Computed values

Calculations on tetragonal rutile VO2 (uniaxially strained by -1% along [001]) with GGA-PBEsol yield a volume of 9.7 Å³ per atom. In the lab, unstrained VO2 (P42/mnm) shows a volume of 9.77 Å³/atom (diffraction). With rVV10, we obtain for SnMoS2Se2 [P3m1] a volume of 22.3 Å³ per atom. Calculations on Ni6Nd3Si2 [Im-3m] with GGA-PBE yield a volume of 16.2 Å³ per atom. Calculations on Sn2Cu3Ag3 [Pm] with GGA-PBEsol yield a volume of 16.1 Å³ per atom. Calculations on Nb2AsP [Cm] (uniaxially strained by -1% along [100]) with GGA-PBE yield a volume of 16.8 Å³ per atom. With MACE-MPA-0 (machine-learned potential), we obtain for Pb5S3Te2 [R-3m] (-1.6% biaxial strain parallel to (0001)) a volume of 30.0 Å³ per atom. With GFN1-xTB (tight binding), we obtain for Ag7Pd [Pmm2] a volume of 18.5 Å³ per atom. Calculations on AlTi [P4/nmm] (uniaxially strained by -1% along [100]) with GGA-PBEsol yield a volume of 16.1 Å³ per atom. Calculations on Cu3Mn2 [I4/mmm] with MACE-MPA-0 (machine-learned potential) yield a volume of 13.1 Å³ per atom. Calculations on Pd2NiPtGe4 [Pm] (-2.4% biaxial strain in the (001) plane) with GGA-PBEsol yield a volume of 15.0 Å³ per atom. With PBE+D3(BJ), we obtain for wurtzite CdSe [P63mc] (-2.4% biaxial strain in the (0001) plane) a volume of 27.7 Å³ per atom. Experimentally, unstrained CdSe (P63mc) has a volume of 28.05 Å³/atom (diffraction). Calculations on HfNF [F-43m] with PET-MAD-S 1.6 (machine-learned potential) yield a volume of 11.3 Å³ per atom. With r2SCAN meta-GGA, we obtain for InAl2As2Sb [Imm2] (-2% uniaxial strain along [001]) a volume of 26.5 Å³ per atom. With PBE+D3(BJ), we obtain for Ga2TeSe [P-3m1] (-1% biaxial strain parallel to (0001)) a volume of 26.8 Å³ per atom. Calculations on HgTe [P3221] with rev-vdW-DF2 yield a volume of 32.1 Å³ per atom. Experimentally, HgTe (F-43m) has a volume of 33.50 Å³/atom (diffraction). Calculations on Al4GaYN6 [P3m1] with GGA-PBE yield a volume of 12.0 Å³ per atom.